Calculations on TiSi3O8 in #42 with GGA-PBEsol (remark: doubtful) yield an electron band mass of 5.79 m_e.

With GW (G₀W₀@LDA), we obtain for cubic SrTiO3 in Pm-3m (-3% uniaxial strain along [001], other dimensions held) a calculated minimum direct band gap of 3.771 eV. Experiment gives unstrained SrTiO3 (cubic perovskite, Pm-3m) a smallest direct gap of 3.75 eV.

Calculations on sphalerite (ZnS) (+1% biaxial strain parallel to (111)) with GGA-PBE yield a V/N of 20 A^3/atom. In the lab, unstrained ZnS (F-43m) shows a volume of 20.51 Å³/atom (diffraction).

Calculations on TiGeC2 in P3m1 (on the lattice of TiSiC2) with GGA-PBEsol yield a mean NN distance of 1.946 Å and an average of the 4 shortest interatomic distances from the Ge site of 1.951 Å.

Calculations on iridium nickel silicide (IrNi3Si4) in #146 with GGA-PBE yield a V/N of 12 A^3/atom.

With SevenNet-l3i5 (machine-learned potential), we obtain for HgSnGeO in R3m (remark: without LO-TO splitting) a maximum zone-center phonon frequency (no LO-TO splitting) of 535 cm-1.

With GGA-PBEsol, we obtain for cadmium tin oxide (CdSnO2) in #129 (external pressure of 1.5 GPa) a calculated VBM–CBM gap of 0.0 eV.

With PET-OMAD-S (machine-learned potential), we obtain for Sn6C5Ge in #25 a Hill-averaged shear modulus G_H of 64.97 GPa, an E_VRH of 162.4 GPa, a Poisson's ratio from the Hill-averaged bulk and shear moduli of 0.250, a Vickers hardness H_V from an empirical formula of 9.810 GPa, a polycrystalline longitudinal sound velocity of 5.406 km s⁻¹ and a v_t (polycrystal) of 3.123 km s⁻¹.